{"compound": "Cd₄SSe₃", "space_group": "P4̄m2", "method": "PET-OMAD-S (machine-learned potential)", "V/N [Å³ per atom]": 27.3}
{"compound": "Ge4SSe2Te", "space_group": "C2/m", "method": "PET-OMAD-S (machine-learned potential)", "V/N [Å³ per atom]": 21.9}
{"compound": "C15 TaV₂", "space_group": "Fd3̄m", "method": "mBEEF", "V/N [Å³ per atom]": 14.7, "measured": "volume 15.29 Å³/atom (diffraction)"}
{"compound": "Ba₃Pd₃Zn₃CdSi₂", "space_group": "Cm", "method": "HSE", "V/N [Å³ per atom]": 25.0}
{"compound": "BaMgZrSe₄", "space_group": "P4/nbm", "method": "r²SCAN", "V/N [Å³ per atom]": 32.6}
{"compound": "Ir3WO8", "space_group": "Immm", "method": "r²SCAN", "V/N [Å³ per atom]": 10.9}
{"compound": "RbK₄CuO₂S", "space_group": "P4/mmm", "method": "MACE-MPA-0 (machine-learned potential)", "V/N [Å³ per atom]": 27.9}
{"compound": "NiSnGe", "space_group": "F4̄3m", "method": "DFT-LDA", "V/N [Å³ per atom]": 17.0}